Calculated properties

the reaction Co(CH3NC(CH3)NCH2)(Me-amd)* → Co(Me-amd)* + CH3NC(CH3)NCH2* on Co(0001) (Me-amd: N,N'-dimethylacetamidinate) was studied in rev-vdW-DF2, where its Co-N distance in the transition state (breaking bond) equals 3.36 Å, its magnitude of the transition state's imaginary frequency (rigid slab) equals 69 cm-1, its net Bader charge on the adsorbate in the transition state equals -1.21 e and its zero-point correction to the forward barrier equals -0.04 eV.
An In atom (neighbours O at 2.05, 2.13, 2.15, 2.15 and 2.20 Å; nearest metal Zn at 2.93 Å; 3.23 Å from the defect) at an O vacancy holding two H (charge +1; as two H on metals; the missing O was bonded to 1 In and 3 Zn; nearest metals Zn at 1.7 Å, In at 1.9 Å, Zn at 2.2 Å, Zn at 2.7 Å and In at 3.2 Å) in amorphous In-Zn mixed oxide with a molar In-to-Zn ratio of 1:2 was studied in LAK on r2SCAN geometries (remark: a learned potential made the glass; this form is never the stable one in HSE06), where its net s spin on the atom (in its PAW sphere) equals -0.001 electrons, its net p spin on the atom (in its PAW sphere) equals -0.001 electrons and its net d spin on the atom (in its PAW sphere) equals 0.000 electrons.
the gas-phase ion-pair formation e⁻ + SnMe2Et → SnMe2⁻ + C2H5⁺ + e⁻ was studied in ωB97M-V//ωB97X-D3(BJ) (remark: not checked against measurements), where its thermochemical threshold energy at 0 K equals 8.75 eV.
Within r2SCAN+rVV10, restructured a-SiO₂ with OH groups after adsorption of 2.8 HCl molecules per nm² (cell area 1.45 nm²) (remark: a rebuilt layer, which a real surface needn't reach; from a provisional projection; one patch of a glass that a learned potential made) is found to have a mean ICOHP of the intact back bonds to Si before the modification (surface O bonded to 1 H of the added atoms) of -8.69 eV and a mean ICOHP of the intact back bonds to Si after the modification (surface O bonded to 1 H of the added atoms) of -9.05 eV.
Rh(111) with adsorbed SiHF₃ was studied in optB88-vdW//rev-vdW-DF2 (remark: the same calculation in rev-vdW-DF2 missed its lab check on binding energies; some starts fell apart, so it may be short-lived), where its harmonic free energy of adsorption at 10 Pa (200 °C) equals 0.79 eV, its harmonic free energy of adsorption at 10 Pa (300 °C) equals 1.00 eV and its harmonic free energy of adsorption at 10 Pa (400 °C) equals 1.21 eV.
Within rev-vdW-DF2//r2SCAN+rVV10, HfCl4 adsorbed on a full inhibitor layer of butylphosphonic acid (bound by BuPO3H2 → PC4H10O3* + ½ H2; 5.9 per nm²) on clean Mo(110) (supercell area of 1.54 nm²) (remark: not checked against measurements) is found to have a molecular adsorption energy (negative if bound) of -0.31 eV.
Within HSE06 on r2SCAN geometries, a Zn atom (bonded to 4 O and 1 H; to 4 O without the defect; 1.84 Å from the defect) at an O vacancy holding one H (charge -1; as H on metal; the missing O was bonded to 1 Ga and 3 Zn; nearest metals Zn at 1.8 Å, Zn at 1.9 Å, Zn at 2.0 Å, Ga at 3.0 Å and In at 3.3 Å) in glassy InGaZnO₄ (remark: such values missed their lab check; a learned potential made the glass; it may ionize in a larger cell; metals trap two of the electrons, and in HSE06 such forms are almost never as stable as charge +1) is found to have a quadrupole coupling C_Q of ⁶⁷Zn of 21.8 MHz.
Within RPBE-D3//r2SCAN+rVV10, Pt(MeCp)Me3 adsorbed on bare Si0.5Ge0.5(100), with buckled dimers (p(2×2)) (intact molecule, surface coverage 0.82 nm^-2) (remark: the same calculation in r2SCAN+rVV10 missed its lab check; partly dissociated, with a bond stretched by over 18%; one random arrangement of the alloy; at best metastable, as a reacted form is lower in r2SCAN+rVV10) is found to have an adsorption energy (negative if bound) of -1.59 eV.
the reaction AlClF2* → AlF2* + Cl* on Al/Rh-terminated RhAl(110) was studied in optB88-vdW//rev-vdW-DF2 (remark: the same calculation in rev-vdW-DF2 missed its lab check), where its activation barrier from the adsorbed reactant equals 0.21 eV and its energy of the transition state relative to the gas-phase reactant equals -1.84 eV.
The O–Ti complex (Oᵢ–Ti_Zr) in baddeleyite (ZrO₂) (defect charge 0, C1 point symmetry) was studied in PBEsol at r2SCAN's lattice (remark: the structure may be metastable in r2SCAN), where its bond length O-O (at the defect) equals 1.462 Å.
Within rev-vdW-DF2, surface-bound CH₃O on the Si-terminated (112) plane of tetragonal-phase WSi₂ (A = 1.24 nm²) (remark: not checked against measurements; the surface itself rearranges) is found to have a mean formation energy per adsorbate (5.6 per nm², against CH4(g), H2O(g) and H2(g)) of -0.25 eV, a mean formation energy per adsorbate (6.4 per nm², against CH4(g), H2O(g) and H2(g)) of -0.19 eV, a mean formation energy per adsorbate (7.2 per nm², against CH4(g), H2O(g) and H2(g)) of -0.10 eV, a mean formation energy per adsorbate (8.0 per nm², against CH4(g), H2O(g) and H2(g)) of -0.04 eV and a mean formation energy per adsorbate (9.6 per nm², against CH4(g), H2O(g) and H2(g)) of 0.18 eV.
Within DFT-r2SCAN, polar Pca2₁ HfO₂ containing Pb on 6.25% of cation sites together with compensating O-site vacancies on 3.12% of O sites (no applied stress, one quasirandom Hf₃₀Pb₂O₆₂ supercell, lowest-energy route found for polarity inversion of 32 f.u., path unconstrained) (remark: not checked against measurements) is found to have a switching barrier of 35.9 meV per formula unit.
In the lab, Al2 Zr3 (P42/mnm) shows a formation enthalpy of -245 kJ/mol, or -0.5079 eV/atom (tetragonal Al2Zr3 type (tP20), 298 K, solution calorimetry in liquid Al). Al2 Zr3 (space group P4₂/mnm, no. 136) was studied in r2SCAN+rVV10//rev-vdW-DF2, where its energy of formation equals -0.45 eV per atom.
Hg2 Sr1 (space group P6/mmm, no. 191) (geometry optimized at the r²SCAN level) was studied in DFT-HSE06 (remark: the lattice has imaginary phonons at 295 K in one or more functionals), where its ballistic conductance per area (across the (0001) plane) equals 0.386 ×10¹⁵ S/m², its ballistic conductance per area (across the (10-10) plane) equals 0.435 ×10¹⁵ S/m², its ballistic conductance per area (across the (11-20) plane) equals 0.427 ×10¹⁵ S/m² and its ballistic conductance per area (across the (10-11) plane) equals 0.466 ×10¹⁵ S/m².
Within DFT-HSE06, the vacancy–N complex (VAl–NO) in alpha-Al₂O₃ (space group R3̄c, no. 167) (charge -1, spin 1/2, about C1 symmetry, nucleus: N with 1 O at 1.42 Å and 2 Al at 2.00 to 2.01 Å, part of the defect and with the most spin) is found to have a net p spin on the atom (in its PAW sphere) of 0.566 electrons.
Within r2SCAN + Boltzmann transport, hcp Ru (space group P63/mmc) is found to have a phonon-limited resistivity at 673 K (along a) of 17.1 μΩ cm, a phonon-limited resistivity at 673 K (along c) of 13.1 μΩ cm and a phonon-limited resistivity at 673 K (averaged over directions) of 15.5 μΩ cm.
The band of the symmetric N-H stretch of hydrogen-bonded NH2 bonded to Si (the higher in wavenumber of 2 such; 2 modes per cell) at the reacting site after the step N-MoF5* + NH3 → N-MoF4(NH2)* + HF (earlier: MoF6 binds at N-H and loses F as HF; one surface proton had also moved) on β-Si₃N₄(0001) surface terminated with 6.0 NH₂ and 6.0 NH per nm² (simulation cell of 1.5 nm²) was studied in r2SCAN+rVV10 (remark: such values missed their lab check in r2SCAN+rVV10; the product may have lower forms; rough for a hydrogen-bonded group), where its anharmonic wavenumber (Morse estimate) equals 3366 cm-1.
Within DFT (LDA), P21/c HfO₂ with 3.12% of the cations replaced by Sr, charge-balanced by O vacancies at 1.56% site concentration (Hf₃₁SrO₆₃ SQS supercell, one configuration, matched to the polar phase's (001) plane at -1% biaxial strain, own lowest-energy orientation) (remark: not checked against measurements) is found to have a mean static permittivity (at fixed strain) of 17.1, a static permittivity normal to the film (at fixed strain, with its long axis along the film's normal and its twofold axis in the film's plane) of 14.6, a mean optical permittivity of 4.96, a lowest principal static permittivity (at fixed strain) of 14.3, a middle principal static permittivity (at fixed strain) of 18.1 and a highest principal static permittivity (at fixed strain) of 18.8.
Within RPBE//rev-vdW-DF2, atomic F adsorbed on Ir(211) precovered with 11.0 O per nm² (1.09 nm² cell) (remark: the same calculation in rev-vdW-DF2 missed its lab check on clean surfaces; the search may have missed a lower arrangement of the layer) is found to have an adsorption energy (negative if bound) of -2.75 eV and a change in adsorption energy from the clean surface (positive if weaker) of 1.04 eV.
Within rev-vdW-DF2//r2SCAN+rVV10, the reaction O-H* + SiHCl3 → O-SiHCl2* + HCl on amorphous Si2N2O with 1.7 NH2, 3.4 OH and 3.4 NH per nm² (1.18 nm² cell) (remark: not checked against measurements; its edge-sharing tetrahedra may be unusually reactive; one patch of a glass that a learned potential made; the slab has a lower form) is found to have a reaction energy (from the separated reactants to the separated products) of -0.49 eV.
Within a collision-limit estimate on CCSD(T)//PBE0-D3(BJ), the gas-phase reaction MoCl2(NH2)3 → MoCl2(NH2)2 + NH2 (remark: not checked against measurements) is found to have a log10 of an upper bound on the high-pressure rate constant in s⁻¹ (200 °C) of -10.5, a log10 of an upper bound on the high-pressure rate constant in s⁻¹ (300 °C) of -5.2 and a log10 of an upper bound on the high-pressure rate constant in s⁻¹ (400 °C) of -1.6.
Within RPBE + defect scattering theory, a Pt substitutional on Si (PtSi) in Co1 Si2 (space group Fm3̄m, no. 225) (remark: not checked against measurements) is found to have a residual resistivity in the dilute limit of 28.1 μΩ cm per at.%.
Within TASK, AuCu3-type LuGa₃ (remark: not checked against measurements) is found to have a ballistic conductance per area (across the (001) plane) of 0.831 ×10¹⁵ S/m², a ballistic conductance per area (across the (110) plane) of 0.829 ×10¹⁵ S/m², a ballistic conductance per area (across the (111) plane) of 0.814 ×10¹⁵ S/m² and a ballistic conductance per area (mean over all planes) of 0.830 ×10¹⁵ S/m².
non-polar orthorhombic (Pbcn) HfO2 with Al on 3.12% of the cation sites, Sc on 3.12% of the cation sites and compensating vacancies on 1.56% of the O sites (stress-free, one quasi-random Hf30AlScO63 cell) was studied in DFT-r2SCAN (remark: not checked against measurements), where its calculated band gap (counting any defect levels) equals 4.40 eV.